Calculated properties

formula, symmetry, system, functional, result, observed
NaPb2Se3, Immm, (010) surface, r²SCAN+rVV10, WF 4.97 eV, -
orthorhombic ScSeF, No. 63, -, HSE06, calculated smallest valence-to-conduction band separation at the same k-point 2.72 eV; calculated band gap including spin-orbit coupling 2.34 eV, -
Ca24NiSc12O36, Pmmm, no spin, r2SCAN, mean atomic volume 12.8 Å³ per atom, -
monoclinic Bi2MgSnO6, No. 14, -, G0W0 with spin-orbit coupling, calculated Eg 3.82 eV, -
Sr15Cu8MgIr8O48, P1, -, PBEsol, magnetization M 0.00 μB/atom, -
monoclinic Zn2Sn2SbP3, No. 5, -, r²SCAN+rVV10, D_calc 4.98 g/cm^3; energy relative to competing phases 32 meV/atom; E_coh 3.14 eV atom⁻¹, -
orthorhombic Co2Si, No. 62, NSP calculation, r2SCAN, mean atomic volume 10.3 Å³ per atom, Co2Si (Pnma): volume 10.89 Å³/atom (diffraction)
AgZn3GaSe5, P1, -, r2SCAN, D_calc 5.41 g/cm^3; energy relative to competing phases 14 meV/atom; E_coh 2.99 eV atom⁻¹, -
orthorhombic Ca5Zr3F22, No. 18, interstitial aluminum (Al_{i}), "the study of a defect (r²SCAN, against HSE06's band edges)", defect formation enthalpy at mid-gap EF under the growth conditions most favourable to the defect -3.86 eV; midgap interstitial formation energy E_form relative to the elemental phase -4.43 eV, -
tetragonal HfGa2, No. 141, -, r2SCAN, magnetization M 0.00 μB/atom, -
orthorhombic YTc4P2, No. 65, -, r2SCAN, G 125 GPa; tensile modulus 310 GPa, -
tetragonal Ag2BeSnTe4, No. 82, -, "the study of doping limits (r²SCAN+rVV10, against HSE06's band edges)", p-type dopability limit above the valence band edge -0.12 eV; n-type doping limit below the conduction band minimum 0.373 eV, -
(10-13)-oriented hcp Zr surface, -, -, r2SCAN, surface energy σ 1.89 J m-2, "Zr (α (hcp), P63/mmc): mean surface energy 1.9 J/m²"
(110)-oriented tetragonal BaTi6O12 surface, No. 87, -, r²SCAN+U, H adsorption energy at an anion site 0.21 eV, -
tetragonal K3Mn2F7, No. 139, -, r²SCAN+U+rVV10, maximum local magnetic moment 4.21 μ_B; magnetisation μ0M 0.00 T; energy of the lowest non-ferromagnetic order relative to the ferromagnetic state -31 meV per magnetic atom, -
trigonal Li5Sn2Bi, No. 164, -, r²SCAN+rVV10, D_calc 4.79 g/cm^3; energy relative to competing phases 72 meV/atom; E_coh 2.61 eV atom⁻¹; electronic DOS g(EF) 0.11 per eV per atom, -
monoclinic HgCd4Ga2Se8, No. 3, -, r²SCAN+rVV10, G 16 GPa; tensile modulus 43 GPa, -
monoclinic RuIn15Sb8P8, No. 5, -, r²SCAN+rVV10, G 24 GPa; tensile modulus 62 GPa, -
stannite Cu2CdSiTe4, No. 121, -, r²SCAN+rVV10, elongation of the Wulff shape 1; flatness of the minimum-surface-energy crystal shape 1.25; fractional area of the dominant set of symmetry-equivalent faces on the Wulff polyhedron 42 %; mean surface energy of the equilibrium morphology 0.53 J m-2; nanoparticle formation energy (size 5 nm) -0.090 eV atom⁻¹; sphericity of the equilibrium crystal shape 0.95, -
orthorhombic Ga2AlN3, No. 36, -, an optimally tuned hybrid with spin-orbit coupling, calculated Eg 4.59 eV, "Ga2AlN3 (alloy, P63mc): band gap 4.09 eV (film, photoluminescence peak)"
(111)-oriented monoclinic Ca5Ge2N6 surface, No. 15, -, r2SCAN, surface energy σ 1.09 J m-2, -
orthorhombic Ni3IrGe2, No. 26, -, r2SCAN, G 59 GPa; tensile modulus 161 GPa, -
monoclinic Y2Mo4O15, No. 14, -, r²SCAN+U, E_f -2.50 eV atom⁻¹, -
YZrCo7, R-3m, (11-20) surface, r2SCAN, surface energy σ 2.13 J m-2, -